Simulation summary

Task: estimate the HSE06 hybrid DFT result for TiNb3O6 (R-3).
Answer: average volume per atom 12.9 A^3/atom

Task: estimate the r2SCAN meta-GGA result for GaLaBaO₄ (P2₁2₁2₁).
Answer: average volume per atom 15.3 A^3/atom
Experiment gives it a volume of 15.42 Å³/atom (diffraction).

Q: What does HSEsol give for InGeTe (R-3m)?
A: The average volume per atom is 30.7 A^3/atom.

Task: estimate the r2SCAN meta-GGA result for Ga₂ZnMg (P4/mmm).
Answer: average volume per atom 16.9 A^3/atom

Q: What does r²SCAN+rVV10 give for SnAlF₅ (Immm)?
A: The average volume per atom is 14.7 A^3/atom.

Q: What does HSE06+D3 give for AlBe₂AgTe₄ (I-42m)?
A: The average volume per atom is 25.0 A^3/atom.

Task: estimate the r²SCAN+rVV10 result for BeDyCsTe₃ (Cmcm).
Answer: average volume per atom 34.7 A^3/atom

Q: What does r2SCAN meta-GGA give for Hf₃NaN₄ (P6₃/mmc)?
A: The average volume per atom is 12.4 A^3/atom.

Q: What does DFT (PBEsol) give for GaN?
A: The average volume per atom is 11.4 A^3/atom.
Experiment gives it a volume of 11.52 Å³/atom (diffraction).

Task: estimate the rev-vdW-DF2 result for Ga₃Ru₄W (Im-3m).
Answer: average volume per atom 14.0 A^3/atom

Task: estimate the r2SCAN meta-GGA result for MoLiRbO₄ (Cc).
Answer: average volume per atom 18.4 A^3/atom

Q: What does r2SCAN meta-GGA give for Ti7Sn3H2 (Cmmm)?
A: The average volume per atom is 15.3 A^3/atom.

Task: estimate the r²SCAN+rVV10 result for Cu2Ga2Te3Se (C2).
Answer: average volume per atom 25.5 A^3/atom

Task: estimate the r2SCAN meta-GGA result for GaMnGe (P4/nmm).
Answer: average volume per atom 16.2 A^3/atom

Q: What does r²SCAN+rVV10 give for AlB2-type CaSi₂?
A: The average volume per atom is 20.1 A^3/atom.
When CaSi2 (P-3m1) is measured, the volume is 22.25 Å³/atom (diffraction).

Q: What does r²SCANh give for Li₄TeO₅ (P-1)?
A: The average volume per atom is 9.0 A^3/atom.
Experiment gives Li4TeO5 (P-1) a volume of 9.12 Å³/atom (diffraction).

Q: What does r²SCAN+rVV10 give for Mg2ZnSe2S (Cmc21)?
A: The average volume per atom is 23.6 A^3/atom.

Task: estimate the HSE06+D3 result for wurtzite InP (P6₃mc).
Answer: average volume per atom 24.8 A^3/atom
In experiments on InP (F-43m), the volume is 25.03 Å³/atom (diffraction).

Task: estimate the r2SCAN meta-GGA result for α-ZrSi (Pnma).
Answer: average volume per atom 17.7 A^3/atom
When it is measured, the volume is 17.41 Å³/atom (diffraction).

Task: estimate the r2SCAN meta-GGA result for Y3MnO7 (C2221).
Answer: average volume per atom 12.6 A^3/atom

Q: What does r2SCAN meta-GGA give for AlPt₂Pa (Fm-3m)?
A: The average volume per atom is 18.9 A^3/atom.

Task: estimate the HSE06+D3 result for Dy3GaS6 (Cmc21).
Answer: average volume per atom 21.7 A^3/atom

Task: estimate the DFT (PBEsol) result for Pr₄N₃ (R-3m).
Answer: average volume per atom 20.4 A^3/atom

Task: estimate the r²SCAN+rVV10 result for TbAg3Te3 (R-3).
Answer: average volume per atom 27.1 A^3/atom